Calculated properties

## Y3Ni2Ge4 (No. 12)
r2SCAN meta-GGA results
d_NN(Ni–Ge): 2.37 Å
d_NN(Y–Ni): 2.88 Å
d_NN(Y–Ge): 2.96 Å

## Ti4Ta2Ga3C3 (No. 15)
r2SCAN meta-GGA results
3d orbital population per Ti atom (occupied states): 2.8
E_F-referenced center of mass of the occupied Ti 3d partial DOS: -2.47 eV
5d orbital population per Ta atom (occupied states): 3.9
E_F-referenced center of mass of the occupied Ta 5d partial DOS: -3.28 eV
4s orbital population per Ga atom (occupied states): 1.2
E_F-referenced center of mass of the occupied Ga 4s partial DOS: -6.20 eV

## C15H16O3S (No. 7)
r²SCAN+rVV10 results
d_NN(C–H): 1.08 Å
d_NN(C–O): 1.36 Å
C–C nearest-neighbor distance: 1.38 Å
d_NN(O–S): 1.50 Å

## PtBe12 (No. 139)
r2SCAN meta-GGA results
mean atoms-in-molecules (AIM) basin volume for Pt: 24.5 Å^3
mean atoms-in-molecules (AIM) basin volume for Be: 3.1 Å^3

## BiGa2SbO8 (Cmmm)
r2SCAN meta-GGA results
2p orbital population per O atom (occupied states): 5.0
occupied O 2p band center relative to the valence band maximum: -2.65 eV

## Li3Mn(HPO4)(PO4) (No. 4)
r²SCAN+U results
E above hull: 34 meV/atom
volumetric mass density: 2.92 g/cm³

## CaAgP (No. 129)
r2SCAN meta-GGA results
d_NN(Ag–P): 2.75 Å
d_NN(Ca–P): 2.94 Å

## LiBaLaS3 (No. 62)
r2SCAN meta-GGA results
E above hull: 0.0 meV/atom
atomization energy per atom: 5.01 eV/atom
volumetric mass density: 4.32 g/cm³

## Y2RuZn (No. 225)
r2SCAN meta-GGA results
formation energy: -0.37 eV/atom

## USc2C3 (Immm)
HSE06 hybrid DFT results
computed lowest direct bandgap: 0.22 eV
computed energy gap including spin-orbit interaction: 0.07 eV
computed smallest direct gap including spin–orbit coupling (SOC): 0.07 eV

## YbPt4Hg (F-43m)
r2SCAN meta-GGA results
ω_p: 4.23 eV
Fermi velocity v_F (rms): 2.93 ×10⁵ m/s
ρ_0 × λ: 12.4 ×10⁻¹⁶ Ω m²
degree of transport spin polarisation: 37 %

## TaNb2Ru (No. 216)
r2SCAN meta-GGA results
L* value: 83
a* coordinate in CIELAB color space: 3
colour coordinate b*: 1
colour coordinate C* (CIELAB): 3

## La2Co3Si5 (No. 72)
r2SCAN meta-GGA results
3p orbital population per Si atom (occupied states): 2.8
E_F-referenced center of mass of the occupied Si 3p partial DOS: -3.51 eV

## KNa2TlI4 (No. 10)
r²SCAN+rVV10 results
density-of-states mass of conduction electrons: 0.73 m_0
effective density of states in the conduction band at 300 K: 1.6e+19 cm⁻³
splitting between the lowest and second-lowest conduction bands: 0.47 eV
hole effective mass m_h*: 1.3 m_0
m_h* (DOS): 3.1 m_0
N_v at 300 K: 1.4e+20 cm⁻³

## C22H34O4 (No. 2)
r²SCAN+rVV10 results
electron m* at 26° relative to [1−11]: 3.8 m_0
effective electron mass along a direction 7° from [010]: 6.4 m_0
electron m* at 17° relative to [10−1]: 19 m_0

## K3PdRh3O8 (No. 166)
r2SCAN meta-GGA results
formation energy: -1.18 eV/atom

## Sc4Hf3O12 (No. 2)
r2SCAN meta-GGA results
mean atoms-in-molecules (AIM) basin volume for Sc: 8.5 Å^3
mean atoms-in-molecules (AIM) basin volume for Hf: 10.0 Å^3
mean atoms-in-molecules (AIM) basin volume for O: 13.1 Å^3

## Sr2CoFeO6 (No. 65)
r²SCAN+U results
magnetization M: 0.70 μB per atom
lab value: SrFe0.5Co0.5O3 (alloy, Pm-3m): saturation moment per atom = 0.604 μB

## Ag2PTeSe4 (P1)
r²SCAN+rVV10 results
interband ε_2 at 3 eV: 8.8
interband ε_2 at 5 eV: 7.2

## Fe4Co2SnSi (No. 115)
r2SCAN meta-GGA results
Fe 3d partial density of states at the Fermi level per eV per Fe atom: 0.62
Co 3d partial density of states at the Fermi level per eV per Co atom: 0.87
Sn 5s partial density of states at the Fermi level per eV per Sn atom: 0.031
Sn 5p partial density of states at the Fermi level per eV per Sn atom: 0.20
Si 3p partial density of states at the Fermi level per eV per Si atom: 0.23

## Mg6AuBi2 (No. 189)
r2SCAN meta-GGA results
formation energy: -0.36 eV/atom

## Tm6Zn23 (No. 225)
r2SCAN meta-GGA results
density of states at the Fermi level: 0.29 per eV per atom

## Mg8Ni2Pd (C2/m)
r2SCAN meta-GGA results
reflectivity for light of wavelength 450 nm: 70 %
reflectivity for light of wavelength 550 nm: 68 %
reflectivity for light of wavelength 633 nm: 64 %
reflectivity for light of wavelength 650 nm: 63 %

## LaCoIrSi2 (No. 119)
r2SCAN meta-GGA results
remark: metallic, and in good metals electrons carry most of the heat
bulk modulus divided by modulus of rigidity: 1.46
compressional wave velocity: 5.48 km s⁻¹
shear wave velocity: 3.28 km s⁻¹
mean acoustic wave velocity: 3.63 km s⁻¹
Debye temperature θ_D: 421 K
κ_ph,min: 1.0 W/m-K

## La6AsP2Te3 (No. 12)
r²SCAN+rVV10 results
interband ε_2 at 0.5 eV: 13
interband ε_2 at 0.75 eV: 6.3
interband ε_2 at 1 eV: 8.4
interband ε_2 at 1.25 eV: 3.0
interband ε_2 at 1.5 eV: 1.6
interband ε_2 at 2 eV: 1.6

## NbRu (Pmma)
r2SCAN meta-GGA results
d_NN(Nb–Ru): 2.62 Å
Nb–Nb nearest-neighbor distance: 2.69 Å

## Na2AuBi (No. 63)
r²SCAN+rVV10 results
electron effective mass along the c axis: 0.091 m_0
m_e* along a: 0.47 m_0
conduction-band effective mass along b: 0.81 m_0

## Rb2Pt(H2O2)(CN)4 (C2/c)
r²SCAN shifted to the HSE06 gap results
n(589 nm) for E ⊥ bc: 1.81
refractive index n along [010] at λ = 589 nm: 1.81
refractive index along the c axis at 589 nm: 2.07

## Ba2SiS (No. 63)
r²SCAN+rVV10 results
mean atomic volume: 32.5 Å^3/atom

## Ag2SnTe3 (No. 9)
r²SCAN+rVV10 results
occupied Te 5s band center relative to the valence band maximum: -11.50 eV
5p orbital population per Te atom (occupied states): 4.5
occupied Te 5p band center relative to the valence band maximum: -2.89 eV

## Th2Ru2Tl (Cmmm)
r2SCAN meta-GGA results
unscreened free-electron (Drude) plasma energy: 4.41 eV
minimum unscreened plasma energy over polarizations: 2.84 eV
lowest plasmon energy ħω_pl: 13.41 eV
fraction of incident sunlight absorbed by an opaque specimen: 43 %
light transmittance τ_v of a 10 nm layer: 20 %
width of the photon-energy range with hyperbolic dispersion: 0.00 eV

## Cs2AgAuCl6 (No. 225)
HSE06 hybrid DFT results
computed band gap: 0.00 eV